Calculations on cubic platinum dibismuthide with r2SCAN (remark: doubtful: it includes the strain energy of another functional's geometry) yield an enthalpy of formation of -0.27 eV atom⁻¹. Calculations on Sb₄Ga₃BN₈ (No. 6) with PBE yield a near-Fermi-level density of states (DOS, window half-width ≈ 0.4 eV) of 0.204 states/eV per atom. Calculations on TaWAs₂Cl₂ (No. 187) (pressure: 2 GPa) with r²SCAN+D3(BJ) yield a near-Fermi-level density of states (DOS, window half-width ≈ 0.2 eV) of 0.509 states/eV per atom. Calculations on NbO₂ (niobium(IV) oxide) (No. 141) with MACE-MPA-0 (machine-learned potential) yield a cell volume per atom of 12.8 Å³/atom. In the lab, NbO2 (I41/a) shows a volume of 11.68 Å³/atom (diffraction). With PBEsol, we obtain for ScBN₂ (No. 156) a cell volume per atom of 10.0 Å³/atom. With PBE, we obtain for Sc3CdC (Pm-3m) an enthalpy of formation of -0.49 eV atom⁻¹. With PBE, we obtain for Mn₂Fe₃Ni₅ (No. 10) (-3% isotropic strain within the (001) plane) a net magnetic moment μ of 1.51 μ_B/atom. With PBE, we obtain for HfNbAlC (No. 186) a crystallographic density Dx of 8.271 g/cc and a mean nearest-neighbour (NN) spacing of 2.387 Å.